{"formula": "BaAu2GaGe", "sg": "I-4m2, No. 119", "xc": "PBEsol", "cell length a [angstrom]": 4.586, "c lattice constant [angstrom]": 10.68, "density [g/cm^3]": 9.965, "average nearest-neighbor distance [angstrom]": 2.797}
{"formula": "wurtzite CdS", "sg": "P6_3mc, No. 186", "case": "under uniaxial strain of -0.5% in the [1-100] direction", "xc": "r2SCAN", "cell length a [angstrom]": 4.155, "c lattice constant [angstrom]": 6.781, "density [g/cm^3]": 4.716, "average nearest-neighbor distance [angstrom]": 2.545, "minimum distance from S to its nearest neighbors [angstrom]": 2.545, "longest S–X distance (X = first-shell neighbor) [angstrom]": 2.551, "experimental value": "unstrained CdS (hexagonal, P63mc): density = 4.82 g/cm³ (298 K); unstrained CdS (wurtzite, P63mc): a = 4.135, c = 6.749 Å (298 K)"}
{"formula": "Ge2SeTe", "sg": "R3m", "xc": "rev-vdW-DF2", "cell length a [angstrom]": 3.985, "c lattice constant [angstrom]": 23.34, "density [g/cm^3]": 5.459, "average nearest-neighbor distance [angstrom]": 2.717, "minimum distance from Te to its nearest neighbors [angstrom]": 2.792, "longest Te–X distance (X = first-shell neighbor) [angstrom]": 2.792}
{"formula": "vacancy-ordered double perovskite Cs2PtCl6", "case": "under 3 GPa", "xc": "PBEsol", "cell length a [angstrom]": 9.670, "density [g/cm^3]": 4.948, "average nearest-neighbor distance [angstrom]": 2.562, "minimum distance from Pt to its nearest neighbors [angstrom]": 2.316, "longest Pt–X distance (X = first-shell neighbor) [angstrom]": 2.316, "dilatation ΔV/V [%]": -14.31, "experimental value": "Cs2PtCl6 (Fm-3m) at ambient pressure: density = 4.197 g/cm³; Cs2PtCl6 (cubic, Fm-3m) at ambient pressure: a = 10.19 Å (powder X-ray diffraction)"}
{"formula": "RbLiCdS2", "sg": "I-4m2, No. 119", "xc": "r2SCAN", "cell length a [angstrom]": 4.196, "c lattice constant [angstrom]": 13.85, "density [g/cm^3]": 3.662, "average nearest-neighbor distance [angstrom]": 2.753, "mean bond length at the S site for 4-fold coordination [angstrom]": 2.543}
{"formula": "corundum V2O3", "sg": "R-3c", "case": "-2% biaxial strain in the (11-20) plane", "xc": "PBEsol", "cell length a [angstrom]": 4.729, "c lattice constant [angstrom]": 13.94, "density [g/cm^3]": 5.419, "average nearest-neighbor distance [angstrom]": 1.925, "minimum distance from O to its nearest neighbors [angstrom]": 1.923, "longest O–X distance (X = first-shell neighbor) [angstrom]": 2.008, "experimental value": "unstrained V2O3 (R-3c): a = 4.952, c = 14.002 Å (diffraction), density = 4.87 g/cm³ (293 K)"}
{"formula": "InGaAl2Sb4", "sg": "P-4m2, No. 115", "case": "under 3 GPa", "xc": "r2SCAN", "cell length a [angstrom]": 4.354, "c lattice constant [angstrom]": 12.31, "density [g/cm^3]": 5.163, "average nearest-neighbor distance [angstrom]": 2.649, "minimum distance from Ga to its nearest neighbors [angstrom]": 2.634, "longest Ga–X distance (X = first-shell neighbor) [angstrom]": 2.634}
{"formula": "C15 TaCr2", "case": "under uniaxial strain of -1% in the [111] direction", "xc": "r2SCAN", "cell length a [angstrom]": 6.886, "density [g/cm^3]": 11.59, "average nearest-neighbor distance [angstrom]": 2.562, "minimum distance from Ta to its nearest neighbors [angstrom]": 2.837, "longest Ta–X distance (X = first-shell neighbor) [angstrom]": 2.989, "mean transverse strain ε_trans [%]": 0.340, "experimental value": "unstrained TaCr2 (C15 Cu2Mg type, Fd-3m): a = 6.961 Å (low-temperature phase); unstrained TaCr2 (phase not stated): density = 11.23 g/cm³ (X-ray density)"}
{"formula": "HfSn2Se6", "sg": "P-3m1", "xc": "r2SCAN+D3(BJ)", "cell length a [angstrom]": 3.799, "c lattice constant [angstrom]": 18.70, "density [g/cm^3]": 6.321, "average nearest-neighbor distance [angstrom]": 2.695}
{"formula": "SnGeSi4", "sg": "P3m1, No. 156", "case": "under 1 GPa", "xc": "r2SCAN", "cell length a [angstrom]": 3.985, "c lattice constant [angstrom]": 9.809, "density [g/cm^3]": 3.739, "average nearest-neighbor distance [angstrom]": 2.401, "minimum distance from Ge to its nearest neighbors [angstrom]": 2.403, "longest Ge–X distance (X = first-shell neighbor) [angstrom]": 2.427}
{"formula": "MgCd3S3Se", "sg": "P3m1, No. 156", "case": "-1.2% biaxial strain parallel to (0001)", "xc": "r2SCAN", "cell length a [angstrom]": 4.121, "c lattice constant [angstrom]": 13.73, "density [g/cm^3]": 4.415, "average nearest-neighbor distance [angstrom]": 2.527, "minimum distance from S to its nearest neighbors [angstrom]": 2.483, "longest S–X distance (X = first-shell neighbor) [angstrom]": 2.547}
{"formula": "Ga3AlAsSb3", "sg": "Pmm2", "case": "-1.2% biaxial strain in the (100) plane", "xc": "r2SCAN", "cell length a [angstrom]": 4.290, "cell parameter along the b axis [angstrom]": 8.430, "c lattice constant [angstrom]": 5.934, "density [g/cm^3]": 5.233, "average nearest-neighbor distance [angstrom]": 2.545, "minimum distance from Ga to its nearest neighbors [angstrom]": 2.467}
{"formula": "MnAu5", "sg": "P-62m, No. 189", "xc": "r2SCAN", "cell length a [angstrom]": 5.000, "c lattice constant [angstrom]": 4.778, "density [g/cm^3]": 16.69, "average nearest-neighbor distance [angstrom]": 2.858, "minimum distance from Mn to its nearest neighbors [angstrom]": 2.887, "longest Mn–X distance (X = first-shell neighbor) [angstrom]": 2.894}
{"formula": "ScCu2GaO4", "sg": "P-3m1, No. 164", "case": "under 4 GPa", "xc": "r2SCAN", "cell length a [angstrom]": 3.065, "c lattice constant [angstrom]": 11.41, "density [g/cm^3]": 5.469, "average nearest-neighbor distance [angstrom]": 1.882, "minimum distance from O to its nearest neighbors [angstrom]": 1.822, "longest O–X distance (X = first-shell neighbor) [angstrom]": 2.017}
{"formula": "In3Al2P2As3", "sg": "R3m, No. 160", "xc": "r2SCAN", "cell length a [angstrom]": 4.135, "c lattice constant [angstrom]": 50.80, "density [g/cm^3]": 4.537, "average nearest-neighbor distance [angstrom]": 2.488}
{"formula": "Pt4Au", "sg": "C2/m", "xc": "r2SCAN", "cell length a [angstrom]": 4.830, "cell parameter along the b axis [angstrom]": 2.790, "c lattice constant [angstrom]": 11.77, "density [g/cm^3]": 20.67, "average nearest-neighbor distance [angstrom]": 2.788, "angle β between the conventional lattice vectors a and c [°]": 98.03}
{"formula": "SrAl2O4", "sg": "C2, No. 5", "case": "-1.5% biaxial strain parallel to (010)", "xc": "r2SCAN", "cell length a [angstrom]": 8.840, "cell parameter along the b axis [angstrom]": 5.133, "c lattice constant [angstrom]": 8.374, "density [g/cm^3]": 3.601, "average nearest-neighbor distance [angstrom]": 1.854, "minimum distance from Sr to its nearest neighbors [angstrom]": 2.496}
{"formula": "NaYO2", "sg": "P6_3/mmc, No. 194", "case": "under uniaxial strain of +2% in the [11-20] direction", "xc": "r2SCAN", "cell length a [angstrom]": 3.394, "c lattice constant [angstrom]": 11.23, "density [g/cm^3]": 4.211, "average nearest-neighbor distance [angstrom]": 2.337, "minimum distance from O to its nearest neighbors [angstrom]": 2.277, "longest O–X distance (X = first-shell neighbor) [angstrom]": 2.591}
{"formula": "Cu3NbSeTe3", "sg": "R3m, No. 160", "xc": "r2SCAN", "cell length a [angstrom]": 8.279, "c lattice constant [angstrom]": 10.34, "density [g/cm^3]": 6.052, "average nearest-neighbor distance [angstrom]": 2.509}
{"formula": "AgF2H", "sg": "P6_3/mmc, No. 194", "xc": "r2SCAN", "remark": "doubtful: two programs disagree under PBEsol", "cell length a [angstrom]": 3.712, "c lattice constant [angstrom]": 9.369}
{"formula": "Mg4YSc3Ir2", "sg": "Amm2, No. 38", "xc": "r2SCAN", "cell length a [angstrom]": 4.496, "cell parameter along the b axis [angstrom]": 4.503, "density [g/cm^3]": 5.427, "average nearest-neighbor distance [angstrom]": 2.935, "minimum distance from Sc to its nearest neighbors [angstrom]": 2.742, "longest Sc–X distance (X = first-shell neighbor) [angstrom]": 2.802}
{"formula": "Hf2SnS4Se2", "sg": "Cm, No. 8", "xc": "r2SCAN+D3(BJ)", "cell length a [angstrom]": 13.79, "cell parameter along the b axis [angstrom]": 3.677, "c lattice constant [angstrom]": 8.813, "density [g/cm^3]": 5.873, "average nearest-neighbor distance [angstrom]": 2.550, "angle β between the conventional lattice vectors a and c [°]": 105.4}
{"formula": "WMoTe4", "sg": "Cmm2, No. 35", "xc": "r2SCAN+rVV10", "cell length a [angstrom]": 3.553, "cell parameter along the b axis [angstrom]": 14.52, "c lattice constant [angstrom]": 6.121, "density [g/cm^3]": 8.311, "average nearest-neighbor distance [angstrom]": 2.719, "mean bond length at the W site for 6-fold coordination [angstrom]": 2.722}
{"formula": "La2Pt4ZnAg3", "sg": "C222, No. 21", "xc": "r2SCAN", "cell length a [angstrom]": 5.654, "cell parameter along the b axis [angstrom]": 12.84, "c lattice constant [angstrom]": 5.640, "density [g/cm^3]": 11.74, "average nearest-neighbor distance [angstrom]": 2.759, "minimum distance from Zn to its nearest neighbors [angstrom]": 2.643}